GaB5N3Sb3 [P-6m2]; rev-vdW-DF2; formation energy 1.2 eV per atom
K$_{2}$AuAs [Cmcm], (001) biaxial strain, ε = +2%; GLLB-SC; electron effective mass 0.36 electron masses
MoPt$_{2}$Si$_{3}$ [Pmc2$_{1}$]; PET-OMat-S (machine-learned potential); formation energy -0.6 eV per atom
GeBi$_{4}$Te$_{7}$ [P$\bar{3}$m1]; rVV10; density 7.169 g/cm³; mean distance to the nearest neighbour 3.122 Å; lattice constant a 4.459 Å; lattice constant c 24.24 Å; mean distance from the Bi site to its 6 nearest neighbours 3.217 Å; vs observed: density 7.61 g/cm³ (hexagonal), a = 4.351 Å (trigonal)
Te [Pm$\bar{3}$m]; AM05; volume 31 Å³ per atom; vs observed: Te (P3121): volume 33.99 Å³/atom (diffraction)
CsCl-type LaHg [Pm-3m]; MACE-MPA-0 (machine-learned potential); volume 30 Å³ per atom; vs observed: volume 28.85 Å³/atom (diffraction)
Ta$_{2}$W$_{2}$C$_{3}$N [Fmm2], (001) plane strained biaxially by -4.5%, remaining dimensions unchanged; rSCAN; calculated band gap 0.0 eV
CoAg$_{2}$Al [P3m1]; LDA; density of states within about 0.2 eV of the Fermi level 0.649 states/eV per atom; mean Fermi velocity 3.848 10⁵ m/s; spin polarisation near the Fermi level -42.25 %